Calculated properties

Formula  Symmetry  System  measured  Theory  Remark  net spin moment [μ_B/atom]
Co₅Pd₃  P3m1, no. 156  (112̄0) surface plane, 3.9 Å thick film  -  r2SCAN  -  1.4
LaCo₂AsN  Cmcm, no. 63  -  -  optPBE-vdW  -  0.3
Ti5Mn4Fe  P4/mmm  (101) surface, 5.8 Å film  -  PBEsol  doubtful  0.6
BaLaNiRuO₆  I4̄, no. 82  -  -  HSE06  -  0.5
CuMoO₄  Cmcm, no. 63  (110) surface plane, 9.6 Å thick film  -  HSE06  -  0.3
Mg2ZrTi  -  (110) film, about 8 Å thick, with Ag for the outermost Mg  -  LDA  -  0.0
CrPdAs  Pnma, no. 62  (010) surface plane, 7.5 Å thick film  -  mBEEF  -  1.1
BaScIrO6  P312  (11-20) surface, 10.6 Å film  -  HSE06  -  0.1
Rb₂NaMnH₆  P3̄m1, no. 164  (112̄0) surface plane, 5.9 Å thick film  -  r2SCAN+SOC  -  0.2
Co₃Ag₂Al  C2/m, no. 12  (100) surface plane, 12.2 Å thick film  -  SOGGA  -  0.8
lacunar spinel V₄GaSe₈  F4̄3m, no. 216  -  V4GaSe8 (rhombohedral lacunar spinel, R3m): saturation moment per atom 0.06462 μB (single crystal, in a saturating field, SQUID magnetometry)  r2SCAN  -  0.4
FeRuCo₄Ga₈  P4/mmm, no. 123  -  -  PBEsol  -  0.0
UOS  P4/nmm, no. 129  (100) surface plane, 3.7 Å thick film  -  r2SCAN  -  0.7
Mn₃Si₄  I4/mmm, no. 139  -  -  HSEsol  -  0.1
TaFeTe₂  P3m1, no. 156  two-dimensional crystal, 2-layer  -  optB86b-vdW  -  0.2
In2MnNiO6  P21/c  -  -  HSEsol  -  0.5